Computed values

Calculations on BeScAlSnO6 in Pna2_1 with r2SCAN yield a net magnetic moment μ of 0.00 μ_B/atom.

With r²SCAN, quasi-harmonic to first order, we obtain for FeCoGa in P-3m1 a mean linear thermal expansion coefficient at room temperature from r2SCAN of 12.7 ×10⁻⁶ K⁻¹, an average linear thermal expansion coefficient from 300 to 1000 K calculated with r2SCAN of 13.3 ×10⁻⁶ K⁻¹, an average Grüneisen parameter at room temperature (r2SCAN) of 1.83 and a constant-volume thermal pressure coefficient at room temperature from the r2SCAN functional of 5.97 MPa/K.

Calculations on Ag2Mg5Cd3I18 in P321 with r²SCAN+rVV10 yield a rigidity modulus of 9 GPa and a tensile modulus of 23 GPa.

With optB86b-vdW, we obtain for BeRuNOF5 in P-1 a ρ of 3.27 g/cm^3 and an energy relative to competing phases of 40 meV/atom.

With r²SCAN+U, we obtain for CaCu3O4 in Pm-3n (remark: without scattering by spins) a BTE-calculated LTC along the a axis at room temperature using r2SCAN+U of 17.40 W/(m K), a lattice thermal conductivity along the b axis at room temperature (BTE, r2SCAN+U) of 17.40 W/(m K), a lattice thermal conductivity along the c axis at room temperature (BTE, r2SCAN+U) of 17.40 W/(m K), a largest principal value of the r2SCAN+U BTE lattice thermal conductivity tensor at room temperature of 17.40 W/(m K) and an average lattice thermal conductivity of the isotopically pure crystal at room temperature (BTE, r2SCAN+U) of 17.88 W/(m K).

With Boltzmann equation in PET-MAD, on a structure that the potential relaxed and DFT didn't, we obtain for Tl2CaTe2 in R-3m (temperature: 300) a coherence fraction κC/κL at room temperature (MLIP, BTE) of 7.90 %, a proportion of heat-carrying phonon scattering due to 4-phonon interactions at room temperature (Peierls-Boltzmann equation, machine-learning force field) of 16.6 %, a phonon mean free path at 50% cumulative lattice thermal conductivity at room temperature (BTE, machine-learning potential) of 10.0 nm, a κ_lat (a axis, 300 K, MLIP-BTE) of 1.13 W/(m K), a κ_lat along the b axis at room temperature from the phonon Boltzmann equation with a machine-learned potential of 1.13 W/(m K) and a lattice thermal conductivity along the c axis at room temperature (BTE, MLIP) of 0.61 W/(m K).

Calculations on a (110)-oriented surface of Ca2TiO4 in I4/mmm with r2SCAN (remark: may be polar) yield a surface formation energy of 2.71 J/m^2.

With r2SCAN, we obtain for ordered Sn0.5Si0.5O2 in P2_1/c a volume per atom of 9.8 Å³/atom.

Calculations on MgIn2SnN4 in Pmn2_1 with r2SCAN yield a ρ of 6.03 g/cm^3, an energy relative to competing phases of 2 meV/atom and an E_coh of 3.91 eV per atom.

With r2SCAN, we obtain for a (102)-oriented surface of Y8Pt8O27 in P-4m2 a surface formation energy of 1.41 J/m^2.

Calculations on strontium metatantalate (SrTa2O6) in Amm2 with r2SCAN yield a volume per atom of 13.7 Å³/atom. Experiment gives SrTa2O6 (Pnma) a volume of 13.12 Å³/atom (diffraction).

Calculations on BAsO3 in Cc with r2SCAN yield a volume per atom of 14.2 Å³/atom.

With r2SCAN, we obtain for ScTiN2 in Fd-3m (spin-orbit: if heavy) a ρ(300 K) for 8 nm × 8 nm wire (r2SCAN, SOC-corrected where applicable) of 28.3 uOhm cm.

Calculations on Fe5Sn in P-3m1 with r2SCAN yield a ρ of 8.38 g/cm^3, an energy relative to competing phases of 52 meV/atom, an E_coh of 4.37 eV per atom and a N(EF) of 0.56 per eV per atom.

With r²SCAN+rVV10, we obtain for ZnBeS2 in R3m a ΔEf of -1.06 eV per atom.

Calculations on a (100)-oriented surface of ScGa2Al in P4/mmm with r2SCAN yield a surface formation energy of 1.10 J/m^2.

Calculations on Ti16O31 in Amm2 with PBEsol+U yield a min. optical phonon freq. of -1071 cm-1.

Calculations on cubic aluminum nitride in F-43m (temperature: 300) with Boltzmann equation in PET-MAD, on a structure that the potential relaxed and DFT didn't yield a coherence fraction κC/κL at room temperature (MLIP, BTE) of 0.64 %, a proportion of heat-carrying phonon scattering due to 4-phonon interactions at room temperature (Peierls-Boltzmann equation, machine-learning force field) of 2.4 %, a phonon mean free path at 50% cumulative lattice thermal conductivity at room temperature (BTE, machine-learning potential) of 151.3 nm, a κ_lat (a axis, 300 K, MLIP-BTE) of 289.65 W/(m K), a κ_lat along the b axis at room temperature from the phonon Boltzmann equation with a machine-learned potential of 289.65 W/(m K) and a lattice thermal conductivity along the c axis at room temperature (BTE, MLIP) of 289.65 W/(m K). Experimentally, AlN (P63mc) has a thermal conductivity of 170 W/(m K) (packaging material). Experimentally, AlN (phase not stated) has a thermal conductivity of 180 W/(m K) (ceramic, sintered with 8% Y2O3, yttrium aluminate second phase).

With r2SCAN, we obtain for NaPb2IO6 in Pa-3 a net magnetic moment μ of 0.00 μ_B/atom.

Calculations on CuVO3 in R3c with r²SCAN+U yield a rigidity modulus of 36 GPa and a tensile modulus of 100 GPa.

With r²SCAN+rVV10, we obtain for a (010)-oriented surface of In4ZrTiSe10 in P1 a surface formation energy of 0.36 J/m^2.

Calculations on Sr2PbO4 in Pbam with r2SCAN yield a net magnetic moment μ of 0.00 μ_B/atom.

With r²SCAN, static, by perturbation theory, we obtain for KNaCuAsS4 in I-4 a static powder d_eff of 64.80 pm/V and a largest zero-frequency second-harmonic coefficient d for co-polarized fields of 88.53 pm/V.

With r2SCAN, we obtain for nickel ditelluride (NiTe2) in Pa-3 a volume per atom of 22.6 Å³/atom. Experimentally, NiTe2 (P-3m1) has a volume of 22.94 Å³/atom (diffraction).

Calculations on LaGd4Y3O8Te2F4 in P4mm with r²SCAN with the gap of HSE06, with independent particles yield a film extinction coefficient at 193 nm of 1.08 and a 193 nm refractive index (RI) of the film of 2.20.

Calculations on HgZnSnTe4 in I-4 (temperature: 600, bands: hse06, carriers: electrons, doping: 19) with strained cells' stresses (r²SCAN+rVV10) yield a longitudinal modulus used as AMSET input of 50 GPa.

With r2SCAN, we obtain for divanadium carbide (V2C) in Pnma a K0 of 245 GPa.

With r2SCAN, we obtain for SrRhSi3 in I4mm a ΔEf of -0.62 eV per atom.

With r²SCAN+rVV10, we obtain for K3C4S in R-3m a volume per atom of 23.8 Å³/atom.

With r2SCAN, we obtain for BaHf2Sn4 in I4/mmm a net magnetic moment μ of 0.00 μ_B/atom.

With DD-r²SCANH with spin-orbit coupling, we obtain for PtZrO4 in Cmmm an offset of the lowest direct gap above the band gap computed with DD-r²SCANH of 0.01 eV.

Calculations on ScHf2Ir2PtSb3 in P3m1 with r2SCAN yield a rigidity modulus of 72 GPa and a tensile modulus of 186 GPa.